formula & symmetry & case & method & remark & highest zone-center phonon frequency [cm⁻¹] & observed \\
\hline
BaSr2ZrAl2O9 & P-3m1 & - & PET-OMat-S (machine-learned potential) & without LO-TO splitting & 746 & - \\
YCu4Zn2 intermetallic & I4/mmm & +0.75% isotropic strain within the (001) plane & PBEsol & without LO-TO splitting & 279 & - \\
ordered In0.5Ga0.5N & R-3m & at 1.5 GPa & r2SCAN & without LO-TO splitting & 597 & - \\
barium gold silicide (BaAuSi) & P6_3/mmc & - & PBEsol & without LO-TO splitting & 277 & - \\
ε-InSe & P-6m2 & - & PET-OMAD-S+D3(BJ) (machine-learned potential) & without LO-TO splitting & 229 & highest zone-centre phonon = 226 cm⁻¹ (Raman scattering) \\
MgCd5S4Se2 & Cm & - & r2SCAN & without LO-TO splitting & 324 & - \\
rubidium lithium iridium bromide (Rb2LiIrBr6) & P-3m1 & -1.2% isotropic strain within the (11-20) plane & PBEsol & without LO-TO splitting & 283 & - \\
PbB2HfSe6 & R-3 & - & PBEsol & without LO-TO splitting & 713 & - \\
SiSbH & P3m1 & - & rev-vdW-DF2 & without LO-TO splitting & 2073 & - \\
Ca2Ti2SnSiO10 & C2 & +0.75% isotropic strain within the (010) plane & PBEsol & without LO-TO splitting & 906 & - \\
LaAu2Zn2 intermetallic & I4/mmm & +0.5% uniaxial strain parallel to [001] & PBEsol & without LO-TO splitting & 165 & - \\
B2 CoFe & Pm-3m & -3% biaxial strain in the (111) plane & EAM (force field) & without LO-TO splitting & 335 & - \\